formula; symmetry; case; functional; remark; result; experiment
Cs2HfCl4Br2; C2/m; -; PET-OMAD-S (machine-learned potential); -; E_f -1.98 eV atom⁻¹; -
V2Pb; I4/mmm; -; DFT-LDA; -; Debye temperature derived from elastic moduli 346.8 K; -
Pb2SnBr6; R-3m; -; r2SCAN+rVV10; -; softest optical mode frequency at q = 0 (negative if unstable) 15.44 cm-1; -
KPS3; Immm; -; vdW-DF3-opt1; -; calculated bandgap 1.42 eV; -
Ba2Sc2Ag2SeS5; Cm; -; DFT (PBEsol); -; "harmonic average of the effective mass of holes over crystal directions 0.453 m_e; Voigt–Reuss–Hill shear modulus 30.04 GPa; E_VRH 78.13 GPa; polycrystalline Poisson's ratio ν (Hill average) 0.301; longitudinal wave speed c_L in a polycrystal 4.579 km s⁻¹"; -
CaPdH4; Immm; -; AM05; -; mean atomic volume 10.4 Å^3/atom; -
TaNb2Mo3; Cmmm; -; DFT (PBEsol); -; "density of electronic states g(E) within roughly 0.2 eV on either side of the Fermi level 0.583 states/eV per atom; Voigt–Reuss–Hill shear modulus 88.04 GPa; E_VRH 235.1 GPa; polycrystalline Poisson's ratio ν (Hill average) 0.335; longitudinal wave speed c_L in a polycrystal 5.651 km s⁻¹; transverse acoustic velocity v_T in polycrystalline form 2.815 km s⁻¹"; -
V4NbGe4; I4/m; -; r2SCAN meta-GGA; -; softest optical mode frequency at q = 0 (negative if unstable) -102.6 cm-1; -
Sc3MgGa2; P4/mmm; -; HSEsol; -; density of electronic states g(E) within roughly 0.2 eV on either side of the Fermi level 0.418 states/eV per atom; -
RbBrF6; R-3m; -; HSE06 hybrid DFT; without LO-TO splitting; maximum zone-center phonon frequency (no LO-TO splitting) 595 cm-1; RbBrF6 (R-3): highest zone-centre phonon = 564 cm⁻¹ (powder, Raman spectroscopy at room temperature)
W; P6/mmm; -; r2SCAN meta-GGA; -; mean atomic volume 16.3 Å^3/atom; W (Im-3m): volume = 15.85 Å³/atom (298 K, diffraction)
Cu4Cd2SiGeS8; Pm; -; WC; -; effective mass of electrons 0.14 m_e; -
GaAlN2; P3m1; at p = 9 GPa; DFT (PBEsol); -; effective mass of electrons 0.25 m_e; -
Hf3NbN3; R3m; -; PBEsol+DMFT; -; "largest long-lived d-shell local moment in the paramagnetic state 0.008 Bohr magnetons; maximum instantaneous local moment of a d shell 1.600 Bohr magnetons; quasiparticle mass renormalisation 1.030"; -
ScRuGa; Cmcm; -; DFT (PBEsol); -; calculated bandgap 0.00 eV; -
TiZnIn2; P4/mmm; -; PET-OMat-S (machine-learned potential); -; bulk elastic modulus 79 GPa; -
Ga2PBi; P-4m2; lattice fixed to that of Ga2PSb; LC-ωPBE; -; calculated direct band gap 4.495 eV; -
AgHg2GaSe4; I-42m; -; DFT-LDA; without LO-TO splitting; maximum zone-center phonon frequency (no LO-TO splitting) 244 cm-1; -
In2Sn2IBr5; Cm; -; HSE06 hybrid DFT; -; E_f -0.77 eV atom⁻¹; -
TaW7; P4/mmm; -; DFT (PBEsol); -; E_f -0.06 eV atom⁻¹; -
Sn3CdSSe3; R3m; -; HSE06 hybrid DFT; -; calculated bandgap 0.43 eV; -
MgAu2ZnSn; P3m1; -; PET-MAD-S 1.6 (machine-learned potential); -; bulk elastic modulus 72 GPa; -
Be2SSe; I-42d; at p = 16 GPa; r2SCAN meta-GGA; -; "softest optical mode frequency at q = 0 (negative if unstable) 165.6 cm-1; ε_∞ (isotropic average) 5.544; long-wavelength refractive index n_∞ averaged over polarisation directions 2.354; refractive index difference n_e − n_o 0.000"; -
NaIn2GaI4; P2/m; uniaxial [001] strain of +0.75%; TPSSh; -; calculated bandgap 1.89 eV; -
Re2S3Te; Pm; -; optPBE-vdW; -; density of electronic states g(E) within roughly 0.2 eV on either side of the Fermi level 0.325 states/eV per atom; -
BaEu4Li; P4/mmm; -; r2SCAN meta-GGA; -; bulk elastic modulus 12 GPa; -
BeCuGaS3; Cm; lattice fixed to that of BeCuGaSe3; r2SCAN meta-GGA; -; calculated direct band gap 0.903 eV; -
Al4GaN5; Immm; -1.2% (001) biaxial strain; HLE16; -; calculated bandgap 3.66 eV; -
AgAuAlGaSe4; I-4; -; HISS+SOC; -; effective mass of electrons 0.13 m_e; -
TiIrGa5; P4/mmm; -; HSE06 hybrid DFT; -; mean atomic volume 16.2 Å^3/atom; -
PbSn; R-3m; -; PET-OMat-S (machine-learned potential); -; mean atomic volume 40.2 Å^3/atom; -
NbVAl; Imma; -; DFT (PBEsol); -; mean atomic volume 15.2 Å^3/atom; -